Computed values

Fe2Ge3 [P-4c2] | AM05 | longitudinal speed of sound: 5.97 km/s | transverse speed of sound: 3.33 km/s | Debye temperature: 467 K
HfRh3 [No. 221] | RPBE | longitudinal speed of sound: 5.21 km/s | transverse speed of sound: 2.90 km/s | Debye temperature: 382 K [lab value: Debye temperature 400 K (Cu3Au type, calorimetric, annealed 3 h at 1700 °C, low-temperature specific heat)]
magnesium plumbide (Mg2Pb) [No. 225] | DFT-PBEsol | longitudinal speed of sound: 3.70 km/s | transverse speed of sound: 2.18 km/s | Debye temperature: 241 K [lab value: Debye temperature 244 K]
Co3Sn2S2 [R-3m] | r2SCAN+D3 | longitudinal speed of sound: 5.29 km/s | transverse speed of sound: 3.00 km/s | Debye temperature: 400 K
B20 iron germanide | revPBE | longitudinal speed of sound: 5.52 km/s | transverse speed of sound: 3.07 km/s | Debye temperature: 433 K [lab value: Debye temperature 390 K (cubic B20, single crystal, calorimetric, low-temperature specific heat)]
sodium bromate (NaBrO3) [No. 198] | DFT-r2SCAN | longitudinal speed of sound: 4.18 km/s | transverse speed of sound: 2.38 km/s | Debye temperature: 321 K [lab value: longitudinal speed of sound 4 km/s (298 K), transverse speed of sound 2.235 km/s (cubic, single crystal, 298 K, Hill average of single-crystal constants, adiabatic, ultrasonic pulse), Debye temperature 300 K (300 K, from elastic constants, Hill average from single-crystal elastic constants, ultrasonic pulse)]
chalcopyrite cadmium tin phosphide [No. 122] | OFR2 | longitudinal speed of sound: 4.67 km/s | transverse speed of sound: 2.47 km/s | Debye temperature: 278 K [lab value: Debye temperature 264 K (chalcopyrite)]
half-Heusler CoSbZr [No. 216] | DFT (LDA) | longitudinal speed of sound: 5.73 km/s | transverse speed of sound: 3.24 km/s | Debye temperature: 410 K [lab value: longitudinal speed of sound 5.488 km/s (half-Heusler, ceramic), transverse speed of sound 3.144 km/s (half-Heusler, ceramic), Debye temperature 392 K (polycrystal, from elastic constants, from speeds of sound)]